| compound | space group | case | experiment | theory | remark | result |
|---|---|---|---|---|---|---|
| orthorhombic FeNi5 | Cmmm, #65 | - | - | PBEsol+DMFT | - | largest paramagnetic-state d-shell local moment at long times 2.525 μB; largest unscreened (instantaneous) d-shell local moment 2.751 μB |
| Mn2Ga2Se5 | - | sheet, bilayer, parallel stacking, Se over Se | - | LDA | - | vacuum work function 4.09 eV |
| orthorhombic ZrTiNi2Pd2 | Cmm2, #35 | m/n superlattice, m = 2, n = 2 | - | GGA-PBEsol | - | heat of formation -0.49 eV/atom |
| monoclinic Ti2Cu3Ag3 | P2_1/m, #11 | m/n superlattice, m = 2, n = 2 | - | PBEsol+DMFT | - | largest paramagnetic-state d-shell local moment at long times 0.423 μB; largest unscreened (instantaneous) d-shell local moment 1.747 μB; quasiparticle mass renormalization 1.281 |
| tetragonal MgP2 | I4_122, #98 | - | - | r²SCAN | - | bulk modulus B 50 GPa |
| tetragonal Zr4Ta2BiSb | P4/mmm, #123 | m/n superlattice, m = 2, n = 2 | - | GGA-PBEsol | - | volume 20.9 Å³/atom |
| orthorhombic CoNi4Ir7 | Cmmm, #65 | - | - | HSE | - | calculated band gap 0.00 eV |
| tetragonal Cd4SSeTe2 | I-4, #82 | - | - | Stillinger-Weber (force field) | - | Voigt–Reuss–Hill shear modulus 25.85 GPa; polycrystalline Young's modulus (Hill) 65.88 GPa; C11 76.95 GPa; C12 35.55 GPa; C13 34.37 GPa; C33 74.95 GPa |
| rhombohedral Ta3Ti3Ge2 | R32, #155 | m/n superlattice, m = 1, n = 1 | - | SCAN+rVV10 | doubtful: it includes the strain energy of another functional's geometry | heat of formation -0.35 eV/atom |
| monoclinic LaAgO2 | P2/c, #13 | - | - | HSE | - | calculated band gap 3.03 eV |
| orthorhombic CaCoAuSiGe | Imm2, #44 | m/n superlattice, m = 1, n = 1 | - | HSE | - | calculated band gap 0.00 eV |
| orthorhombic Ti2Cu5Ni5 | Pmmm, #47 | m/n superlattice, m = 1, n = 1 | - | GGA-PBEsol | - | bulk modulus B 189 GPa |
| tetragonal KNaNb2O6 (sodium potassium niobate) | P4mm, #99 | m/n superlattice, m = 1, n = 1 | - | r²SCAN | - | median of the energy distribution of optical transitions 5.956 eV |
| monoclinic PdPtSe4 | P2_1/c, #14 | m/n superlattice, m = 1, n = 1 | - | TASK | - | density of states N(E) averaged over approximately EF ± 0.4 eV 0.558 states/eV per atom |
| ZrTi2NiSi4 | Pm | - | - | r²SCAN | - | average distance between Ti and its 8 nearest neighbours 2.675 angstrom |
| monoclinic Ta2Pd5Ir5 | P2/m, #10 | m/n superlattice, m = 1, n = 1 | - | LAK | - | density of states N(E) averaged over approximately EF ± 0.4 eV 0.757 states/eV per atom |
| orthorhombic La2Co2NiPt | Pmma, #51 | m/n superlattice, m = 1, n = 1 | - | GGA-PBEsol | - | average distance between Pt and its 3 nearest neighbours 2.472 angstrom |
| orthorhombic Sc2SeSF2 | Pmm2, #25 | m/n superlattice, m = 3, n = 3 | - | GGA-PBEsol | - | average electron effective mass 0.46 m0 |
| LaDyCo4B2C2 | Amm2 | 1 + 1 superlattice | - | r²SCAN | not the ground state | volume 12.1 Å³/atom |
| AgHgGa2O4 | P-6m2 | - | - | HSE | - | calculated band gap 0.00 eV |
| TaNi | Pmma | - | - | r²SCAN | - | volume 14.1 Å³/atom |
| rhombohedral Mo4C3 | R-3m, #166 | - | - | LDA | - | heat of formation -0.02 eV/atom |
| MnNiS2 | P-4m2 | - | - | optPBE-vdW | - | volume 17.1 Å³/atom |
| monoclinic Ge2BiAsSe2 | P2_1/m, #11 | m/n superlattice, m = 2, n = 2 | - | TM | - | density of states N(E) averaged over approximately EF ± 0.4 eV 0.112 states/eV per atom |
| trigonal MnMoIr6 | P-3m1, #164 | m/n superlattice, m = 2, n = 2 | - | r²SCAN | - | crystallographic density Dx 18.95 g/cc; average distance from each atom to its closest neighbor 2.688 angstrom; length of lattice vector a 5.479 angstrom; c 8.792 angstrom; average distance between Mo and its 12 nearest neighbours 2.719 angstrom; average distance between Mn and its 12 nearest neighbours 2.731 angstrom |
| Pb2Bi2S5 | - | sheet, two layers, parallel, S over Bi | - | HSE | - | calculated minimum direct band gap 1.359 eV |
| tetragonal BiTaO4 (bismuth orthotantalate) | I4_1/amd, #141 | - | BiTaO4 (phase not stated): density = 9.149 g/cm³ (from XRD lattice parameters) | HSE | - | crystallographic density Dx 7.991 g/cc; average distance from each atom to its closest neighbor 1.934 angstrom; length of lattice vector a 7.451 angstrom; c 6.796 angstrom; average distance between Ta and its 4 nearest neighbours 1.847 angstrom |
| cubic perovskite BaNbO3 | - | - | volume = 13.18 Å³/atom (diffraction) | GGA-PBEsol | - | volume 13.6 Å³/atom |
| trigonal SnTe2 (tin ditelluride) | P-3m1, #164 | - | - | optPBE-vdW | - | density of states N(E) averaged over approximately EF ± 0.4 eV 0.641 states/eV per atom |
| monoclinic Al2TeSSe | Cc, #9 | - | - | HSE | - | length of lattice vector a 10.38 angstrom; unit-cell edge length b 9.833 angstrom; c 7.249 angstrom; crystallographic density Dx 3.372 g/cc; average distance from each atom to its closest neighbor 2.371 angstrom; conventional unit cell angle β 128.8 degrees |
| Ti3Sn | Pm-3n | - | - | rMS-RPBEl | doubtful: it includes the strain energy of another functional's geometry | heat of formation -0.34 eV/atom |
| orthorhombic AgAuF4 (silver tetrafluoroaurate) | Pmmn, #59 | m/n superlattice, m = 2, n = 2 | - | r²SCAN+D3(BJ) | - | calculated band gap 0.00 eV |